Computed values

According to LDA+SOC, trigonal SnTe₂ in No. 164 (on the lattice of PtTe2) has a N(E) within ~0.2 eV of EF of 0.405 states/eV per atom and a Fermi-surface average of vF of 11.47 10⁵ m/s.
At the RPBE level, a sheet of SnReS4 (remark: doubtful) shows a N(E) within ~0.2 eV of EF of 0.170 states/eV per atom.
According to DFT-PBEsol, Hf2TiCrN4 in P2/m (+3% biaxial strain in the (100) plane, other dimensions held) has a N(E) within ~0.2 eV of EF of 0.536 states/eV per atom, a spin polarization ratio near the Fermi energy of 8.91 % and a max. atomic spin moment ms of 1.828 Bohr magnetons.
At the revTPSS level, rhombohedral TaNbCSi in No. 160 shows a N(E) within ~0.2 eV of EF of 0.654 states/eV per atom and a Fermi-surface average of vF of 5.016 10⁵ m/s.
At the PW91 level, monoclinic NbTaZrSi₆ in No. 3 shows a N(E) within ~0.2 eV of EF of 0.226 states/eV per atom.
At the PBE+rVV10L level, delta′-NbN shows a N(E) within ~0.2 eV of EF of 0.201 states/eV per atom.
At the rSCAN level, orthorhombic Mo₂W₂Nb in No. 42 (-0.75% biaxial strain in the (001) plane) shows a N(E) within ~0.2 eV of EF of 0.444 states/eV per atom.
According to DFT (r2SCAN), cubic NbWSrTlO₆ in No. 216 has a N(E) within ~0.2 eV of EF of 0.246 states/eV per atom.
At the DFT-PBE level, tetragonal TiTaC₂ in No. 123 (at 5 GPa) shows a N(E) within ~0.2 eV of EF of 0.286 states/eV per atom and a Fermi-surface average of vF of 7.165 10⁵ m/s.
At the DFT-PBE level, a 2D form of CrFeO₄ (+1.5% uniaxial strain in its plane, at right angles to a shortest lattice vector) shows a N(E) within ~0.2 eV of EF of 1.028 states/eV per atom, a spin polarization ratio near the Fermi energy of -20.00 %, a max. atomic spin moment ms of 2.100 Bohr magnetons, an energy difference ΔE with respect to the unstrained lattice of 1.355 meV atom⁻¹ and a uniaxial stress (tension positive) of 1.203 N/m.
At the PW91 level, D022 Al₃Nb (+2.4% uniaxial strain along [001]) shows a N(E) within ~0.2 eV of EF of 0.144 states/eV per atom, an energy difference ΔE with respect to the unstrained lattice of 7.083 meV atom⁻¹ and a tension-positive uniaxial stress of 5.792 GPa.
According to DFT-PBEsol, Zr2PtAg in P4/mmm has a N(E) within ~0.2 eV of EF of 1.000 states/eV per atom and a Fermi-surface average of vF of 3.800 10⁵ m/s.
According to revTPSS, orthorhombic Ge₃Si₂C in No. 44 (at 5 GPa) has a N(E) within ~0.2 eV of EF of 0.098 states/eV per atom.
According to DFT-PBEsol, Ti4ZnPbC2 in P-6m2 has a N(E) within ~0.2 eV of EF of 0.483 states/eV per atom.
At the optB88-vdW level, NbTa3Si4 in Pmm2 shows a N(E) within ~0.2 eV of EF of 0.373 states/eV per atom.
According to DFT (r2SCAN), cubic WNi₂Sb in No. 225 has a N(E) within ~0.2 eV of EF of 0.687 states/eV per atom, a Fermi-surface average of vF of 3.356 10⁵ m/s, a spin polarization ratio near the Fermi energy of 28.41 % and a max. atomic spin moment ms of 1.162 Bohr magnetons.
According to DFT-PBE, cubic Pb₃Y in No. 221 (remark: doubtful) has a N(E) within ~0.2 eV of EF of 0.572 states/eV per atom and a Fermi-surface average of vF of 5.785 10⁵ m/s.
According to DFT-PBE, Hf2TiMoSi4 in Pm (+2% biaxial strain in the (001) plane) has a N(E) within ~0.2 eV of EF of 0.617 states/eV per atom, an energy difference ΔE with respect to the unstrained lattice of 9.866 meV atom⁻¹ and a direction-averaged in-plane stress σip (positive for tension) of 4.853 GPa.
At the PW91 level, monoclinic NbTaCN in No. 6 (+2% biaxial strain in the (001) plane, other dimensions held) shows a N(E) within ~0.2 eV of EF of 0.589 states/eV per atom, an energy difference ΔE with respect to the unstrained lattice of 21.12 meV atom⁻¹ and a direction-averaged in-plane stress σip (positive for tension) of 14.30 GPa.
At the WC level, monoclinic MoW₆Ta in No. 10 (+1% biaxial strain in the (001) plane) shows a N(E) within ~0.2 eV of EF of 0.428 states/eV per atom.
According to DFT-PBEsol, cubic Ga₆La in No. 221 (remark: doubtful: the average over energy may be far from the value at the Fermi level itself, and can even change the other way) has a N(E) within ~0.2 eV of EF of 2.108 states/eV per atom.
At the DFT-PBE level, a 2D form of Pt₂WSe₆ (on the lattice of WPt2S6) (remark: doubtful: the average over energy may be far from the value at the Fermi level itself, and can even change the other way) shows a N(E) within ~0.2 eV of EF of 0.661 states/eV per atom.
According to DFT-PBEsol, tetragonal CoBaS₂ in No. 129 has a N(E) within ~0.2 eV of EF of 0.687 states/eV per atom, a spin polarization ratio near the Fermi energy of -6.17 % and a max. atomic spin moment ms of 0.096 Bohr magnetons. In experiments on CoBaS2 (P4/nmm), the ordered moment is 3 μB (for Co, roughly, by neutron diffraction, on a powder).
According to PW91, orthorhombic Ni₃Pd₂RuFe₂ in No. 25 has a N(E) within ~0.2 eV of EF of 0.949 states/eV per atom, a spin polarization ratio near the Fermi energy of -16.10 % and a max. atomic spin moment ms of 3.092 Bohr magnetons.
According to DFT (LDA), orthorhombic VNbHf₂Si₄ in No. 47 has a N(E) within ~0.2 eV of EF of 0.602 states/eV per atom.
According to vdW-DF-cx, rhombohedral ordered Hf₀.₅Ti₀.₅C in No. 166 (-0.75% biaxial strain in the (0001) plane) has a N(E) within ~0.2 eV of EF of 0.148 states/eV per atom.
At the DFT-PBE level, tetragonal Cu₂YLaSb₄ in No. 99 shows a N(E) within ~0.2 eV of EF of 0.297 states/eV per atom.
At the DFT-PBEsol level, trigonal TiHf₂Se₆ in No. 164 (remark: doubtful) shows a N(E) within ~0.2 eV of EF of 0.161 states/eV per atom.
According to DFT-PBE, orthorhombic Sn₂Cu₃Ag₃ in No. 25 (+1.5% biaxial strain in the (100) plane) has a N(E) within ~0.2 eV of EF of 0.299 states/eV per atom and a direction-averaged in-plane stress σip (positive for tension) of 0.946 GPa.
At the rev-vdW-DF2 level, hexagonal ReMoTe₄ in No. 187 (at 2 GPa) shows a N(E) within ~0.2 eV of EF of 0.620 states/eV per atom and a spin polarization ratio near the Fermi energy of 11.55 %.
According to SCAN, monoclinic AlCrB₃ in No. 8 (-1% biaxial strain in the (001) plane) (remark: doubtful) has a N(E) within ~0.2 eV of EF of 0.142 states/eV per atom.
At the RPBE level, monoclinic Sb₂RuAlO₆ in No. 12 shows a N(E) within ~0.2 eV of EF of 0.305 states/eV per atom, a spin polarization ratio near the Fermi energy of -33.17 % and a max. atomic spin moment ms of 0.421 Bohr magnetons.